Computed values

[r2SCAN+rVV10] FeSnSe3 (space group I-4m2): largest atomic moment = 2.25 μB, magnetisation = 0.00 T, size of the spin polarisation at Fermi level = 0.00 %
[r2SCAN+rVV10] KCrSe2 (space group Fd-3m): largest atomic moment = 3.10 μB, magnetisation = 0.38 T, lead of parallel spins over the best other order = 28 meV per magnetic atom [experiment: KCrSe2 (R-3m): saturation moment per atom = 0.6825 μB (in a saturating field, 2 K, vibrating-sample magnetometry)]
[r²SCAN] MnScN2 (space group Pmmn): largest atomic moment = 3.16 μB, magnetisation = 0.00 T, lead of parallel spins over the best other order = -22 meV per magnetic atom
[r2SCAN+U] NiTiSiO5 (space group C2/m): largest atomic moment = 1.68 μB, magnetisation = 0.00 T, lead of parallel spins over the best other order = -1 meV per magnetic atom
[r2SCAN+rVV10] GeMo2O7 (space group Pnma) (remark: the magnetic order is undecided): largest atomic moment = 0.11 μB, magnetisation = 0.04 T, size of the spin polarisation at Fermi level = 6 %
[r²SCAN] Sr2FeAuS4 (space group Pmm2): largest atomic moment = 3.60 μB, magnetisation = 0.00 T, lead of parallel spins over the best other order = -225 meV per magnetic atom
[r2SCAN+rVV10] Ti3As4 (space group C2/m) (remark: the magnetic order is undecided): largest atomic moment = 0.32 μB, magnetisation = 0.00 T, size of the spin polarisation at Fermi level = 0.00 %, lead of parallel spins over the best other order = -0.8 meV per magnetic atom
[HSE] FeCrO3 (space group C2/m): largest atomic moment = 3.74 μB, magnetisation = 0.00 T, lead of parallel spins over the best other order = -145 meV per magnetic atom
[r²SCAN] V7CrGa4N4 (space group P63mc): largest atomic moment = 2.20 μB, magnetisation = 0.00 T, size of the spin polarisation at Fermi level = 0.00 %, lead of parallel spins over the best other order = -24 meV per magnetic atom
[r²SCAN] NbMnAuSnSi (space group P21/m): largest atomic moment = 3.63 μB, magnetisation = 0.00 T, size of the spin polarisation at Fermi level = 0.00 %, lead of parallel spins over the best other order = -6 meV per magnetic atom
[r2SCAN+U] AgFeF5 (space group C2/c): largest atomic moment = 4.01 μB, magnetisation = 0.00 T, lead of parallel spins over the best other order = -134 meV per magnetic atom
[r²SCAN] Mn3PdGa8 (space group P4/mmm): largest atomic moment = 3.13 μB, magnetisation = 0.09 T, size of the spin polarisation at Fermi level = 20 %, lead of parallel spins over the best other order = -141 meV per magnetic atom
[r2SCAN+U] Ni2O (space group Pn-3m): largest atomic moment = 0.35 μB, magnetisation = 0.00 T, lead of parallel spins over the best other order = -19 meV per magnetic atom
[r²SCAN] Fe4Rh (space group I4/m): largest atomic moment = 2.96 μB, magnetisation = 2.29 T, size of the spin polarisation at Fermi level = 40 %, lead of parallel spins over the best other order = 150 meV per magnetic atom [experiment: Fe0.8Rh0.2 (alloy): saturation moment per atom = 2.42 μB]
[r²SCAN] Cr5B (space group Cmcm): largest atomic moment = 2.39 μB, magnetisation = 0.00 T, size of the spin polarisation at Fermi level = 0.00 %, lead of parallel spins over the best other order = -189 meV per magnetic atom
[r²SCAN] Li4ZnTi8V4N17 (space group I4/m): largest atomic moment = 0.57 μB, magnetisation = 0.00 T, size of the spin polarisation at Fermi level = 0.00 %, lead of parallel spins over the best other order = -26.8 meV per magnetic atom
[r²SCAN] NiTi2V2N3 (space group P63/mmc): largest atomic moment = 0.55 μB, magnetisation = 0.00 T, size of the spin polarisation at Fermi level = 0.00 %, lead of parallel spins over the best other order = -4 meV per magnetic atom
[r2SCAN+U] BiVO3 (space group P21/c): largest atomic moment = 1.54 μB, magnetisation = 0.00 T, lead of parallel spins over the best other order = -0.9 meV per magnetic atom
[r2SCAN+U] V2SiO4 (space group Pnma) (remark: the magnetic order is undecided): largest atomic moment = 2.27 μB, magnetisation = 0.00 T, lead of parallel spins over the best other order = -66.8 meV per magnetic atom
[r²SCAN] Ni3Pd5 (space group P4/mmm): largest atomic moment = 1.07 μB, magnetisation = 0.48 T, size of the spin polarisation at Fermi level = 76 %, lead of parallel spins over the best other order = 16 meV per magnetic atom
[r²SCAN] SrZrSi (space group Pmmn): largest atomic moment = 0.10 μB, magnetisation = 0.00 T, size of the spin polarisation at Fermi level = 2 %, lead of parallel spins over the best other order = 294 meV per magnetic atom
[r²SCAN] Co3C2 (space group P4/mbm): largest atomic moment = 1.88 μB, magnetisation = 1.33 T, size of the spin polarisation at Fermi level = 84 %, lead of parallel spins over the best other order = 38 meV per magnetic atom
[r²SCAN] Fe4CuAl5 (space group P4/m): largest atomic moment = 2.09 μB, magnetisation = 0.00 T, size of the spin polarisation at Fermi level = 0.00 %, lead of parallel spins over the best other order = -23 meV per magnetic atom
[r2SCAN+rVV10] TiMn3RuP4 (space group C2/m): largest atomic moment = 3.23 μB, magnetisation = 0.00 T, size of the spin polarisation at Fermi level = 0.00 %, lead of parallel spins over the best other order = -56.7 meV per magnetic atom